First-principles data

| crystal | symmetry | case | functional | average volume per atom [Å^3/atom] | experiment |
|---|---|---|---|---|---|
| 2H-WS2 | P63/mmc, No. 194 | biaxially strained by -0.75% in the (0001) plane | r²SCAN+D3(BJ) | 17.7 | unstrained WS2 (P63/mmc): volume = 17.68 Å³/atom (diffraction) |
| MnBiSbO6 | P312 | - | HSE | 12.8 | - |
| CoPt3Ni4 | P4/mmm, No. 123 | - | MACE-MPA-0 (machine-learned potential) | 12.9 | - |
| SiTe2 | Ibam | -1.5% biaxial strain in the (001) plane | HSE06+D3(BJ) | 30.2 | - |
| AlB2N3 | P3m1, No. 156 | uniaxial strain ∥ [11-20]: +0.5% | PET-OMAD-S (machine-learned potential) | 7.4 | - |
| MnPdNi10 | C2/m | - | HSEsol | 11.3 | - |
| RbKAuAs | Ama2, No. 40 | external pressure of 6 GPa | r²SCAN | 26.2 | - |
| SrTeF6 | C2/m, No. 12 | - | GGA-PBEsol | 22.4 | - |